{"formula": "Ca3Si5", "sg": "Fdd2", "xc": "r²SCAN", "theoretical band gap [eV]": 0.00}
{"formula": "orthorhombic Cu2SnS3", "sg": "Cmc2_1, #36", "xc": "r²SCAN", "interband ε2 (0.5 eV)": 4.2, "interband ε2 (0.75 eV)": 4.3, "interband ε2 (1 eV)": 5.6, "interband ε2 (1.25 eV)": 5.5, "interband ε2 (1.5 eV)": 4.9, "interband ε2 (2 eV)": 7.8}
{"formula": "Sm2Mn3Sb4S12", "sg": "P-1", "expt.": "Sm2Mn3Sb4S12 (C2/m): volume 22.05 Å³/atom (293 K, diffraction)", "xc": "r²SCAN", "volume [Å³/atom]": 22.1}
{"formula": "monoclinic Fe4(PO4)3(OH)3", "sg": "C2/c, #15", "xc": "r²SCAN+U", "electron density of states mass [m_e]": 20, "effective density of conduction states at 300 K [per cm³]": 2.2e+21, "distance to the next conduction band of its spin [eV]": 0.00, "hole mass [m_e]": 2.7, "hole density of states mass [m_e]": 3.5, "effective density of valence states at 300 K [per cm³]": 1.7e+20}